Simulation summary

Formula	Symmetry	Case	Functional	Theoretical E_gap [eV]	experiment
HfTi3Co2Au2	Cm, #8	at 10 GPa	r2SCAN	0.0	-
RuCuAl3	I4mm, #107	+4.5% shear strain between [110] and [001]	r2SCAN	0.0	-
MgCdTe2	Amm2, #38	+3% uniaxial strain along [010]	LAK	1.8	-
Y2Hf2Rh3	R-3m, #166	-	BEEF-vdW	0.0	-
TiIrCu4	F-43m, #216	+1.2% biaxial strain in the (001) plane	HSE06	0.0	-
AlFeO3	R-3c, #167	-	PBEsol+DMFT	4.1	-
Hf3Si2GeN8	Cm, #8	at 10 GPa	evGW0@r2SCAN	1.6	-
Y3GaO6	Cmc2_1, #36	-	HSE06	5.5	band gap 5.49 eV (powder, UV-visible absorption)
Hg4AgCuAl2	R-3m, #166	-	r2SCAN	0.0	-
BaTl2O4	Cmcm, #63	+1.5% uniaxial strain along [001]	HSE06	0.8	-
Cu2Al3	P-3m1, #164	+0.8% biaxial strain in the (10-10) plane	MN15-L	0.0	-
MnRu	Pm-3m, #221	on the lattice of MnFe	PBEsol+SOC	0.0	-
HfZrMoS6	P-31m, #162	-	PBEsol+DMFT	0.0	-
ZrZnPbAl	Pmmm, #47	-2.4% biaxial strain in the (001) plane	HSE06	0.0	-
HgAl2Po4	I-4, #82	+1% biaxial strain in the (001) plane	HSE12s	0.9	-
YPt2Sn2	I4/mmm	-	HSE06	0.0	-